DFT results

Compound  Symmetry  Case  Theory  Remark  Result  experiment
Hf2W3N5  I4/mmm  -  MACE-MPA-0 (machine-learned potential)  -  average volume per atom 11 A^3/atom  -
AgLuS2  R-3m  -  DFT (PBEsol)  without LO-TO splitting  highest optical phonon frequency at Γ 281 cm^-1  -
PtGe3Se3Te  P4/mmm  -  LAK  doubtful  density of states within about 0.2 eV of the Fermi energy 0.201 states/eV per atom  -
B3AlP4  P-4m2  -  RPBE  doubtful: it includes the strain energy of another functional's geometry  E_form -0.3 eV per atom  -
BaCaTi2O6  Pmm2  -  DFT (PBE)  -  static relative permittivity 47  -
Lu4In4AlGaN10  Pm  at the lattice parameters of Sc4In4AlGaN10  DFT (PBEsol)  doubtful  calculated E_g 1.7 eV  -
BaPbHf2O6  P4/mmm  -  DFT (PBEsol)  doubtful: it includes the strain energy of another functional's geometry  E_form -3.0 eV per atom  -
tetragonal TiH2  -  -  DFT (PBE)  -  ρ 3.842 g/cm3; mean nearest-neighbor separation 1.915 Å; a-axis lattice constant 3.202 Å; cell length c 4.207 Å; Ti-site bond length averaged over the 8 nearest neighbours 1.915 Å  density = 3.9 g/cm³ (tetragonal), a = 4.44 Å (ε, face-centred tetragonal, face-centred tetragonal cell, cathodically formed hydride layer)
PbTiO3  -  sheet  DFT (PBEsol)  -  calculated E_g 2.9 eV  -
Pt3ZnO4  Pm-3n  -  DFT (PBE)  -  density of states within about 0.4 eV of the Fermi energy 0.259 states/eV per atom  -
SnPb3  P3m1  -  DFT-LDA  -  a-axis lattice constant 4.724 Å; cell length c 7.808 Å; ρ 8.148 g/cm3; mean nearest-neighbor separation 2.891 Å; shortest Pb–neighbor distance in the first coordination shell 2.881 Å; longest Pb bond length in the first coordination shell 2.949 Å  -
beta-SrBr2  Fm-3m  -  GW (G0W0@PBE)  -  calculated E_g 6.2 eV  -
Ge2CO2  I-4m2  -0.5% (001) biaxial strain  SevenNet-l3i5+D3(BJ) (machine-learned potential)  doubtful: it relaxed to a cell whose proportions differ from the given one's by over 8%  wavenumber of the lowest-lying optical phonon at the Brillouin zone centre (negative if imaginary) 144.1 cm^-1  -
CoFePt2Ni4  Pmmm  +1.6% (001) biaxial strain  EAM (force field)  -  average volume per atom 12 A^3/atom  -
tetragonal AgGaS2  -  -  DFT (PBEsol)  -  Voigt–Reuss–Hill shear modulus 21.88 GPa; Hill Young's modulus E_H 59.65 GPa; elastic stiffness constant C11 94.02 GPa; elastic stiffness constant C12 65.08 GPa; elastic stiffness constant C13 62.62 GPa  shear modulus = 19 GPa, Young's modulus = 52 GPa, C11 = 87.9 GPa (chalcopyrite, Brillouin scattering), C12 = 58.4 GPa (tetragonal, single crystal, 298 K), C13 = 59.2 GPa (tetragonal, single crystal, 298 K)
NaLiAl2O4  C2221  -  DFT (PBEsol)  -  a-axis lattice constant 7.229 Å; unit-cell parameter b 7.680 Å; cell length c 6.676 Å; ρ 2.650 g/cm3; mean nearest-neighbor separation 1.849 Å  -
Pb2LaNbO6  Fm-3m  -  r2SCAN meta-GGA  doubtful: it includes the strain energy of another functional's geometry  E_form -2.3 eV per atom  -
La2IrSn4  Amm2  +2% biaxial strain in the (010) plane  DFT (PBE)  -  density of states within about 0.2 eV of the Fermi energy 0.566 states/eV per atom; ΔE vs. the undeformed cell 7.038 meV per atom; half-trace of the in-plane stress tensor (compression negative) 2.045 GPa  -
InLiO  P4/mmm  at 5 GPa  PET-MAD-S 1.6 (machine-learned potential)  without LO-TO splitting  highest optical phonon frequency at Γ 374 cm^-1  -
In3AlP2As2  C2  -  PET-OMAD-S (machine-learned potential)  -  average volume per atom 25 A^3/atom  -
Y2CrNiO6  P21/c  -  PBE+U  -  E_form -2.9 eV per atom  -
In3GaSe4  P3m1  -  PBE+D3(BJ)  -  conduction-band effective mass 0.07 mₑ  -
calcite-type MnCO3  -  -0.5% (10-10) biaxial strain  LDA+U  -  conduction-band effective mass 1.23 mₑ  -
CrCuAl24  C2/m  -  DFT (PBE)  -  a-axis lattice constant 10.67 Å; unit-cell parameter b 7.492 Å; cell length c 10.72 Å; conventional unit-cell parameter β 90.20 °  -
AgCu2Ge  Pm  -  DFT-LDA  -  density of states within about 0.2 eV of the Fermi energy 0.276 states/eV per atom  -
Sn2ZrTiO6  Amm2  +1.5% (001) biaxial strain  SevenNet-0 (machine-learned potential)  -  ΔE vs. the undeformed cell 3.950 meV per atom; half-trace of the in-plane stress tensor (compression negative) 2.925 GPa  -
Fe2Pt3PdNi2  Pmm2  -  DFT (PBE)  -  average volume per atom 14 A^3/atom  -
ZrSiC2  P63mc  -2.25% uniaxial strain along [0001]  DFT (PBEsol)  doubtful  direction-averaged optical dielectric constant 13.98; static refractive index n(0) averaged over directions 3.739  -
InCl  Cmcm  -1.2% strain applied along the [010] axis  DFT (PBEsol)  without LO-TO splitting  highest optical phonon frequency at Γ 135 cm^-1  -
CaSrTi2O6  P4/mmm  at the lattice parameters of CaSrSn2O6  DFT (PBEsol)  -  calculated direct band gap 1.778 eV  -
KBiSn2O6  P4/mmm  -  DFT (PBEsol)  doubtful  reciprocal of the direction-averaged inverse hole effective mass 1.584 mₑ  -
AlSb  F-43m  -  DFT-LDA  -  Voigt–Reuss–Hill shear modulus 29.66 GPa; Hill Young's modulus E_H 75.66 GPa; elastic stiffness constant C11 83.50 GPa; elastic stiffness constant C12 42.53 GPa; elastic stiffness constant C44 38.00 GPa  shear modulus = 31.9 GPa, Young's modulus = 79.4 GPa (zincblende, isotropic polycrystal average), C11 = 87.7 GPa (cubic), C12 = 44.2 GPa (ZnS type, single crystal, adiabatic), C44 = 40.8 GPa